Computed values

As2 La1 Pt2 Sr1 in No. 164
functional: r2SCAN
formation energy from the elements: -1.34 eV per atom

CsMgH3 in R-3m
functional: r2SCAN+SOC
formation energy from the elements: -0.34 eV per atom

ScAgS2 in C2
functional: r2SCAN
formation energy from the elements: -1.44 eV per atom

In1 Pd2 Zr1 in No. 194
functional: PBEsol
formation energy from the elements: -0.67 eV per atom

ErCoAg in Imma
functional: PBEsol
formation energy from the elements: -0.10 eV per atom

Ir2 Ti1 Y1 in No. 123
functional: LDA
formation energy from the elements: -0.85 eV per atom

As2 In7 P2 Sb3 in No. 160
functional: LDA
remark: doubtful: it includes the strain energy of another functional's geometry
formation energy from the elements: -0.10 eV per atom

WZ aluminum arsenide
functional: r2SCAN+D3(BJ)
remark: doubtful: it includes the strain energy of another functional's geometry
formation energy from the elements: -0.60 eV per atom
observed: AlAs (F-43m): formation enthalpy = -120 kJ/mol (298 K, thermochemical tables)